Calculated properties

r²SCAN run on C2 Ge1 Si4 Sn5 in Cm, No. 8, +2% biaxial strain in the (001) plane finished: lattice constant a = 7.009 Å, lattice constant b = 12.00 Å, lattice constant c = 6.833 Å, density = 4.938 g/cm³, mean distance to the nearest neighbour = 2.188 Å, shortest distance from Ge to its first shell of neighbours = 2.135 Å
HSE run on In1 La1 O3 in P63/mmc, No. 194 finished: lattice constant a = 3.822 Å, lattice constant c = 12.33 Å, density = 6.424 g/cm³, mean distance to the nearest neighbour = 2.171 Å, shortest distance from In to its first shell of neighbours = 2.073 Å, longest distance from In to its first shell of neighbours = 2.207 Å
HSE run on K1 Li2 Na1 Se2 in P4mm, No. 99 finished: lattice constant a = 4.349 Å, lattice constant c = 7.142 Å, density = 2.876 g/cm³, mean distance to the nearest neighbour = 2.790 Å
r²SCAN run on Mg1 Se2 Zn1 in R3m, No. 160, -2.4% biaxial strain in the (0001) plane finished: lattice constant a = 4.001 Å, lattice constant c = 20.49 Å, density = 4.342 g/cm³, mean distance to the nearest neighbour = 2.463 Å, shortest distance from Mg to its first shell of neighbours = 2.506 Å, longest distance from Mg to its first shell of neighbours = 2.571 Å
r²SCAN run on B2 N1 P1 in P-4m2, No. 115 finished: lattice constant a = 2.904 Å, lattice constant c = 8.164 Å, density = 3.213 g/cm³, mean distance to the nearest neighbour = 1.751 Å, shortest distance from N to its first shell of neighbours = 1.675 Å, longest distance from N to its first shell of neighbours = 1.690 Å
r²SCAN run on As1 Ni5 Si1 in P4/mmm, No. 123, -0.5% uniaxial strain along [001] finished: lattice constant a = 3.591 Å, lattice constant c = 6.278 Å, density = 8.134 g/cm³, mean distance to the nearest neighbour = 2.366 Å, shortest distance from Ni to its first shell of neighbours = 2.341 Å, longest distance from Ni to its first shell of neighbours = 2.539 Å
r²SCAN run on Mo1 Ru1 in P-6m2, No. 187 finished: lattice constant a = 2.752 Å, lattice constant c = 4.428 Å, density = 11.26 g/cm³, mean distance to the nearest neighbour = 2.725 Å
r²SCAN run on TaNO in C2/m, -1.2% biaxial strain in the (100) plane finished: lattice constant a = 13.17 Å, lattice constant b = 3.811 Å, lattice constant c = 6.641 Å, density = 8.783 g/cm³, mean distance to the nearest neighbour = 1.935 Å, shortest distance from N to its first shell of neighbours = 1.917 Å [measured: TaNO (C2/m): a = 12.931, b = 3.874, c = 6.698 Å (powder X-ray diffraction, on the paper's own axes)]
r²SCAN run on Al4 B1 P5 in R3m, No. 160 finished: lattice constant a = 3.752 Å, lattice constant c = 46.40 Å, density = 2.409 g/cm³, mean distance to the nearest neighbour = 2.250 Å
r²SCAN run on Si1 Sn1 in P-6m2, No. 187, -1% biaxial strain in the (0001) plane finished: lattice constant a = 4.190 Å, lattice constant c = 7.016 Å, density = 4.570 g/cm³, mean distance to the nearest neighbour = 2.475 Å, shortest distance from Si to its first shell of neighbours = 2.365 Å, longest distance from Si to its first shell of neighbours = 2.584 Å
r²SCAN run on Al2 Ga1 In3 Sb6 in P31m, No. 157, -0.75% biaxial strain in the (0001) plane finished: lattice constant a = 7.699 Å, lattice constant c = 7.424 Å, density = 5.223 g/cm³, mean distance to the nearest neighbour = 2.703 Å, shortest distance from Al to its first shell of neighbours = 2.673 Å, longest distance from Al to its first shell of neighbours = 2.708 Å
r²SCAN run on Ge3 Si1 Sn4 in Cm, No. 8, +1% uniaxial strain along [001] finished: lattice constant a = 16.04 Å, lattice constant b = 4.289 Å, lattice constant c = 7.507 Å, density = 5.245 g/cm³, mean distance to the nearest neighbour = 2.544 Å, shortest distance from Sn to its first shell of neighbours = 2.625 Å
r²SCAN run on TaNbWMo in I4/mmm, -0.5% biaxial strain in the (001) plane finished: lattice constant a = 4.532 Å, lattice constant c = 12.95 Å, density = 13.82 g/cm³, mean distance to the nearest neighbour = 2.780 Å, shortest distance from W to its first shell of neighbours = 2.784 Å, longest distance from W to its first shell of neighbours = 2.795 Å [measured: unstrained TaNbWMo (bcc, Im-3m): density = 13.75 g/cm³ (as-cast, near-equiatomic)]
r²SCAN run on Ba2 Ca1 Mg1 Se6 Zn2 in C2/m, No. 12 finished: lattice constant a = 14.10 Å, lattice constant b = 4.191 Å, lattice constant c = 10.78 Å, density = 4.920 g/cm³, mean distance to the nearest neighbour = 2.663 Å, β of the conventional cell = 91.56 °
HSE run on O4 Sn1 Sr2 in Cmce, No. 64, at 2.5 GPa finished: lattice constant a = 5.672 Å, lattice constant b = 12.41 Å, lattice constant c = 5.777 Å, density = 5.847 g/cm³, mean distance to the nearest neighbour = 2.138 Å, shortest distance from O to its first shell of neighbours = 2.036 Å
r²SCAN run on Bi2 Ga3 In1 P2 in Amm2, No. 38 finished: lattice constant a = 4.247 Å, lattice constant b = 8.405 Å, lattice constant c = 12.15 Å, density = 6.153 g/cm³, mean distance to the nearest neighbour = 2.527 Å, mean distance from Ga to its 4 nearest neighbours = 2.583 Å